DFT results

Within revTPSS, rock-salt KI is found to have a bulk modulus B of 10 GPa. Experiment gives KI (Fm-3m) a bulk modulus of 12 GPa (295 K, average of room-temperature measurements in Landolt-Börnstein).
ReB<sub>4</sub> (P6<sub>3</sub>/mmc, No. 194) was studied in BLYP, where its bulk modulus B equals 283 GPa.
Within DFT (PBE), zinc-blende CdSe (F-43m) is found to have a bulk modulus B of 45 GPa. Experimentally, CdSe (wurtzite, P63mc) has a bulk modulus of 53 GPa.
Within r2SCAN meta-GGA, scheelite-type LiGdF<sub>4</sub> is found to have a bulk modulus B of 84 GPa. When it is measured, the bulk modulus is 76 GPa (Birch-Murnaghan fit).
Be<sub>2</sub>C (Fm-3m, No. 225) was studied in BLYP, where its bulk modulus B equals 196 GPa.
Within rev-vdW-DF2, Reuss's bound, as under hydrostatic pressure, RbTi<sub>2</sub>(PO<sub>4</sub>)<sub>3</sub> (R-3c, No. 167) is found to have a bulk modulus B of 113 GPa. Measurements on it find a bulk modulus of 104 GPa (R-3c, single crystal, high-pressure single-crystal XRD).
Within r²SCAN+rVV10, V<sub>2</sub>AlC MAX phase (P6<sub>3</sub>/mmc, No. 194) is found to have a bulk modulus B of 189 GPa. In the lab, it shows a bulk modulus of 201 GPa (MAX phase).
Within r²SCAN+D4, zinc-blende ZnTe is found to have a bulk modulus B of 51 GPa. As measured, it has a bulk modulus of 51 GPa.
Within B3LYP, hcp Hf (P63/mmc) is found to have a bulk modulus B of 109 GPa. Measurements on it find a bulk modulus of 109 GPa (hcp, polycrystal, 298 K).
Within PET-MAD, Reuss's bound at 300 K, on a structure that the potential relaxed and DFT didn't, pyrochlore-type La<sub>2</sub>Zr<sub>2</sub>O<sub>7</sub> is found to have a bulk modulus B of 149 GPa. Measurements on it find a bulk modulus of 168 GPa (powder, synchrotron XRD in a diamond anvil cell).
gamma-Ge<sub>3</sub>N<sub>4</sub> (Fd-3m, No. 227) was studied in r²SCAN+rVV10, where its bulk modulus B equals 252 GPa. Experimentally, it has a bulk modulus of 295 GPa (powder, high-pressure equation of state).
alpha-Al2O3 (R-3c) was studied in LAK, where its bulk modulus B equals 259 GPa. In experiments on Al2O3 (R-3c), the bulk modulus is 257 GPa (corundum).